Zn3SeTe2 (space group I4/mmm); PET-OMAD-S (machine-learned potential); Hill-averaged shear modulus GH 27.86 GPa; Young's modulus (Voigt–Reuss–Hill average) 73.64 GPa; elastic tensor component C11 100.3 GPa; elastic tensor component C12 66.68 GPa; elastic tensor component C13 43.31 GPa; elastic tensor component C33 112.4 GPa
Li-Ca-Bi compound LiCaBi (space group F-43m); DFT (PBEsol); elastic tensor component C44 12.11 GPa; Poisson's ratio (Voigt–Reuss–Hill average) 0.300; polycrystalline P-wave velocity 3.196 km/s; shear sound speed (polycrystalline) 1.709 km/s; Debye temperature ΘD from the average sound velocity 181.7 K
β-tridymite SiO2 (space group P63/mmc), -1.2% biaxial strain in the (0001) plane; Vashishta (force field); E(ε) − E(0) 1.340 meV atom⁻¹; mean in-plane stress (negative in compression) -1.015 GPa
MnCoNi4Al4 (space group P4mm), +1% biaxial strain in the (001) plane; DFT (PBE); electronic DOS in a window of about ±0.2 eV centered on the Fermi energy 0.512 states/eV per atom; spin polarization near the Fermi level 0.85 %; largest atomic spin magnetic moment 3.255 μB; E(ε) − E(0) 1.398 meV atom⁻¹; mean in-plane stress (negative in compression) 1.774 GPa
FePt (iron platinum) (space group Pm-3m); revTPSS (remark: not the ground state); magnetic moment 1.71 μ_B/atom; vs lab value: FePt (P4/mmm): net moment = 1.7 μB/atom
Cd3SSeTe (space group Imm2); PET-OMat-S (machine-learned potential); heat of formation -0.56 eV/atom
copper lithium antimonide CuLi2Sb (space group Fm-3m); DFT (r2SCAN) (remark: doubtful; without LO-TO splitting); highest phonon wavenumber at q = 0 (without LO–TO splitting) 345 cm^-1
lead ruthenium oxide PbRuO3 (space group Pm-3m), using the BaRuO3 cell parameters; SevenNet-0 (machine-learned potential); elastic tensor component C11 134.2 GPa; elastic tensor component C12 147.0 GPa; elastic tensor component C44 44.73 GPa
SiSn (space group P-6m2); GFN1-xTB (tight binding); Hill-averaged shear modulus GH 23.92 GPa; Young's modulus (Voigt–Reuss–Hill average) 64.33 GPa; elastic tensor component C11 105.8 GPa; elastic tensor component C12 55.77 GPa; elastic tensor component C13 47.75 GPa; elastic tensor component C33 108.0 GPa
Au-Cu-In compound AuCuIn2 (space group P-3m1); DFT (PBE); ρ 9.544 g/cm3; average nearest-neighbor distance 2.707 angstrom; a-axis length 4.311 angstrom; cell length c 5.299 angstrom; ⟨dNN⟩ (In site, 6-fold coordination) 2.821 angstrom
Ca-La-Hf compound CaLa2Hf (space group P-3m1); PET-OMAD-S (machine-learned potential); mean atomic volume 31.6 Å³ per atom
Lu-Pt-Ga compound LuPtGa2 (space group P4/mmm); PET-OMat-S (machine-learned potential); lowest ω_opt(Γ) (< 0 if imaginary) 60.69 cm^-1